According to mBEEF, ScGa2AlN4 [Amm2] has a cell volume per atom of 11.9 Å³ per atom.
According to PET-MAD-S 1.6 (machine-learned potential), hexagonal ScGaAlN3 [P63mc, no. 186] has a formation enthalpy of -1.34 eV per atom.
According to DFT-r2SCAN, orthorhombic YLuCo4Ge4 [Cmmm, no. 65] has a formation enthalpy of -0.54 eV per atom.
According to DFT-r2SCAN, trigonal AgCu2Al2 [P3m1, no. 156] has a cell volume per atom of 15.0 Å³ per atom.
At the HSE03 level, cubic VMo [Fd-3m, no. 227] shows a frequency of the lowest Γ-point optical mode (negative values denote imaginary frequencies) of 241.8 1/cm.
According to DFT-r2SCAN, trigonal Mg2Cd4S3Se3 [P3m1, no. 156] (biaxial ε∥ = +2%, (0001) plane) has a frequency of the lowest Γ-point optical mode (negative values denote imaginary frequencies) of 25.77 1/cm, a mean high-frequency relative permittivity of 5.198 and a static refractive index n(0) averaged over directions of 2.280.
At the DFT-r2SCAN level, tetragonal Ba2SrLa3Ca6 [I4mm, no. 107] (under biaxial strain of +3% in the (110) plane, other dimensions fixed) shows a frequency of the lowest Γ-point optical mode (negative values denote imaginary frequencies) of 40.81 1/cm.
According to mBEEF, hexagonal Ti4GaSiC2 [P-6m2, no. 187] has a density of electronic states g(E) within roughly 0.2 eV on either side of the Fermi level of 0.348 states/eV per atom.
According to DFT-r2SCAN, Mo5Pt3 [Cmmm] (on the lattice of Nb5Pt3) has an average nearest-neighbor distance of 2.760 Å and a Mo-site bond distance averaged over the first neighbor shell of 2.861 Å.
At the DFT-PBEsol level, trigonal VNbCSn [P-3m1, no. 164] (remark: without LO-TO splitting) shows a top zone-centre optical mode of 678 1/cm.
At the DFT-PBEsol level, trigonal Hg2BeSSe2 [P3m1, no. 156] (remark: without LO-TO splitting) shows a top zone-centre optical mode of 592 1/cm.
According to DFT-PBEsol, tetragonal PbHg3S4 [I-42m, no. 121] has a formation enthalpy of -0.21 eV per atom.
According to PET-OMat-S (machine-learned potential), epsilon-Fe2N-type divanadium carbide has a formation enthalpy of -0.51 eV per atom. In experiments on V2C (phase not stated), the formation enthalpy is -147.5 kJ/mol (298 K).
At the optB88-vdW level, antiperovskite Sc3InN (uniaxially strained by -1.2% along [110]) shows a cell volume per atom of 17.5 Å³ per atom. When unstrained Sc3InN (Pm-3m) is measured, the volume is 17.60 Å³/atom (diffraction).
At the DFT-HSE06 level, rhombohedral SrNiF6 [R-3m, no. 166] (8 GPa) shows a relative change in volume ΔV/V0 of -9.841 %.
At the DFT-HSE06 level, tetragonal Mg2SnSiN4 [I-42m, no. 121] (5 GPa) shows a calculated min. direct gap of 3.415 eV.
According to DFT-r2SCAN, orthorhombic Ga2Al3As3Sb2 [Imm2, no. 44] (biaxial ε∥ = +3%, (001) plane) has a frequency of the lowest Γ-point optical mode (negative values denote imaginary frequencies) of 57.19 1/cm.
According to PBE0+SOC, monoclinic Mg2PbSeS2 [C2/m, no. 12] has a calculated band gap of 2.01 eV.
According to DFT-PBEsol, rhombohedral Y2VAu3 [R-3m, no. 166] has a cell volume per atom of 19.9 Å³ per atom.
At the TPSS level, cubic TiTaMo2 [F-43m, no. 216] shows a cell volume per atom of 16.1 Å³ per atom.
According to r2SCAN+D3(BJ), In3Ga5Se5S3 [P3m1] (+1.5% biaxial strain in the (0001) plane, other dimensions held) has an average nearest-neighbor distance of 2.490 Å, a distance from selenium to the closest atom in its first coordination shell of 2.485 Å and a maximum distance from Se to its first-shell neighbors of 2.604 Å.
According to DD-r2SCANH, A-type yttrium oxide (biaxial ε∥ = +1.6%, (0001) plane) has a calculated band gap of 6.65 eV. In experiments on unstrained Y2O3 (Ia-3), the optical gap is 5.61 eV (polycrystal, Tauc analysis of the UV absorption edge).
At the DFT-r2SCAN level, CsMg2Cd2P3 [R-3m] shows a conduction-band effective mass of 0.34 m₀.
At the PET-OMat-S (machine-learned potential) level, orthorhombic ScGa2N3 [Imm2, no. 44] shows a bulk modulus K of 151 GPa.